DFT results

When Si2CGe [P3m1, No. 156] is calculated with DFT-PBE, the cell volume per atom is 16 Å^3/atom.

When VWO4 [Cmmm, No. 65] is calculated with DFT-PBE, the cell volume per atom is 11 Å^3/atom.

We ran DFT (r2SCAN) on 2H-SiC [P63mc] and found that its cell volume per atom is 10 Å^3/atom. Measurements on it find a volume of 10.34 Å³/atom (diffraction).

When Ti5AlI2 [I4/mmm] is calculated with PBE+D3(BJ), the cell volume per atom is 21 Å^3/atom.